Q: What does r²SCAN give for Mg5Cu [C2/m]?
A: The real part of the relative permittivity at 633 nm is -32 and the ε2 at 633 nm is 14.

Q: What does r²SCAN+rVV10 give for TaSiSe [P4/nmm, No. 129]?
A: The elastic constant C11 is 242 GPa, the elastic constant C12 is 63.6 GPa, the elastic constant C13 is 25.6 GPa, the elastic constant C33 is 56.2 GPa, the elastic constant C44 is 13.5 GPa and the elastic constant C66 is 116 GPa.

Task: estimate the r²SCAN result for C15 YFe2 [Fd-3m].
Answer: interband imaginary permittivity ε″ at 3 eV 14 and interband imaginary permittivity ε″ at 5 eV 6.3

Measurements on GeSe (orthorhombic layered, Pnma) find a smallest direct gap of 1.21 eV (300 K, photoreflectance).
Q: What does r²SCAN give for GeSe [Pmmn]?
A: The theoretical direct band gap is 0.27 eV.

Task: estimate the r²SCAN result for AlPt5Nb [P4/mmm, No. 123].
Answer: theoretical band gap 0.00 eV

Task: estimate the r²SCAN result for Ir2Ni15Y2 [R-3m, No. 166].
Answer: theoretical band gap 0.00 eV

Task: estimate the r²SCAN+rVV10 result for C18H32CdN6O8 [C2, No. 5].
Answer: band gap pressure coefficient 3.5 meV/GPa, theoretical ∂Eg/∂(ln V) -0.05 eV, theoretical hydrostatic deformation potential of the lowest direct gap (dE/d ln V) -0.36 eV and bulk modulus 13.8 GPa

Task: estimate the r²SCAN result for NaGaGe [P63/mmc].
Answer: shear modulus 25.3 GPa, Young's modulus of elasticity 61.7 GPa, Poisson's coefficient ν 0.22, D_calc 3.91 g/cm^3, bulk modulus 27.8 GPa and universal anisotropy factor AU 4.7

Task: estimate the HSE06 result for CoTe6O13 [P-1, No. 2].
Answer: max. abs. magnetic moment per Co atom (within atomic spheres) 2.63 Bohr magnetons

Q: What does r²SCAN give for CaYMg2 [P4/mmm]?
A: The real part of the relative permittivity at 633 nm is -3.4 and the ε2 at 633 nm is 11.

Task: estimate the r²SCAN result for NbPd3Al2 [P4/mmm].
Answer: magnitude of the Al quadrupole coupling constant 0.263 MHz and highest pure quadrupole resonance frequency of aluminum 0.079 MHz

Task: estimate the HSE06 result for potassium amide (KNH2) [P2_1/m, No. 11].
Answer: theoretical band gap 3.68 eV